{"compound": "Ba₂LaRuO₆", "space_group": "R3̄", "system": "+2% uniaxial strain along [11-20]", "method": "r²SCAN", "remark": "not the ground state", "magnetic moment [μB per atom]": 0.30}
{"compound": "RuNi₄", "space_group": "R3̄m", "method": "PBEsol+SOC", "remark": "doubtful", "magnetic moment [μB per atom]": 0.38}
{"compound": "Ni5Sn", "space_group": "Cmmm", "method": "r²SCAN-L", "magnetic moment [μB per atom]": 0.22}
{"compound": "L21 MnFe₂Si", "system": "+1.6% biaxial strain in the (110) plane, other dimensions held", "method": "r²SCAN", "magnetic moment [μB per atom]": 1.38, "measured": "unstrained MnFe2Si (Fm-3m): saturation moment per atom 0.65 μB (magnetization)"}
{"compound": "MnCr2Se4", "space_group": "P-1", "system": "-3% biaxial strain in the (001) plane", "method": "WC", "magnetic moment [μB per atom]": 0.00}
{"compound": "NbReSe₂Te₂", "space_group": "P3m1", "method": "HSE06", "magnetic moment [μB per atom]": 0.27}
{"compound": "V₃PtS₃Se₅", "space_group": "P3m1", "system": "on the lattice of Sn3PtS3Se5", "method": "vdW-DF2", "magnetic moment [μB per atom]": 0.29}
{"compound": "Ca2FeO3", "space_group": "Immm", "method": "r²SCAN-L", "magnetic moment [μB per atom]": 0.43}
{"compound": "CrRh₄", "space_group": "I4/m", "system": "+1% uniaxial strain along [100], other dimensions held", "method": "r²SCAN", "magnetic moment [μB per atom]": 0.34}
{"compound": "CsNdSe₂", "space_group": "R3̄m", "system": "on the lattice of CsNdS2", "method": "HSE06", "magnetic moment [μB per atom]": 0.75}
{"compound": "pyrochlore Lu₂V₂O₇", "system": "+2.4% uniaxial strain along [110], other dimensions held", "method": "HSE06", "magnetic moment [μB per atom]": 0.18, "measured": "unstrained Lu2V2O7 (pyrochlore, Fd-3m): saturation moment per atom 0.169 μB (4.2 K)"}
{"compound": "Co₂RuSi₂", "space_group": "I4/mmm", "system": "+2% biaxial strain in the (001) plane, other dimensions held", "method": "optB88-vdW", "magnetic moment [μB per atom]": 0.12}
{"compound": "Ba2SrMn2O8", "space_group": "R-3m", "system": "-0.75% biaxial strain in the (0001) plane", "method": "r²SCAN", "magnetic moment [μB per atom]": 0.31}
{"compound": "CdAg₂VS₄", "space_group": "I4̄", "method": "OFR2", "magnetic moment [μB per atom]": 0.12}
{"compound": "Ca2Co3Au", "space_group": "R-3m", "system": "-2% biaxial strain in the (10-10) plane", "method": "LDA", "magnetic moment [μB per atom]": 0.60}
{"compound": "MnRh2", "space_group": "C2/m", "method": "r²SCAN", "remark": "not the ground state", "magnetic moment [μB per atom]": 1.19}
{"compound": "PbVO2H", "space_group": "P4/mmm", "system": "on the lattice of BaVO2H", "method": "r²SCAN", "magnetic moment [μB per atom]": 0.40}
{"compound": "Mn₂CoAl", "space_group": "F4̄3m", "system": "+1.5% shear strain between [110] and [001]", "method": "WC", "remark": "doubtful: the run may have ended in a false, metastable or unconverged electronic or spin state", "magnetic moment [μB per atom]": 1.86, "measured": "unstrained Mn2CoAl (F-43m): saturation moment per atom 0.4825 μB (polycrystal, spontaneous magnetisation from isotherms at 2 K up to 10 T)"}
{"compound": "Ru₃PtNi₂", "space_group": "P3m1", "method": "r²SCAN", "magnetic moment [μB per atom]": 0.28}
{"compound": "WVS₃Se", "space_group": "P3m1", "system": "+1.5% biaxial strain in the (0001) plane", "method": "LDA", "magnetic moment [μB per atom]": 0.11}
{"compound": "AlB2-type chromium diboride", "method": "r²SCAN+SOC", "magnetic moment [μB per atom]": 0.67}
{"compound": "CrMo₂Pd₆Zn₃", "space_group": "Cmmm", "method": "BLYP", "remark": "not the ground state", "magnetic moment [μB per atom]": 0.28}
{"compound": "Ba₂OsBiO₆", "space_group": "R3̄", "system": "at 1.5 GPa", "method": "PBEsol", "remark": "not the ground state", "magnetic moment [μB per atom]": 0.30}
{"compound": "HfVSi2O7", "space_group": "C2", "system": "at 3 GPa", "method": "SCAN", "magnetic moment [μB per atom]": 0.27}